Computed values

We ran r2SCAN+rVV10 on CsAcRh4As4 (P4/mmm, #123) and found that its mean atomic volume is 22 Å^3/atom.

When α-Zn3(BO3)(PO4) is calculated with DFT (r2SCAN), the mean atomic volume is 11 Å^3/atom. As measured, it has a volume of 10.90 Å³/atom (diffraction).

We ran DFT (r2SCAN) on Cs3Mg(PH2)2(PO4) (P21, #4) and found that its mean atomic volume is 21 Å^3/atom.

We ran r2SCAN+rVV10 on Ca3Bi2Cl12 (P312) and found that its mean atomic volume is 29 Å^3/atom.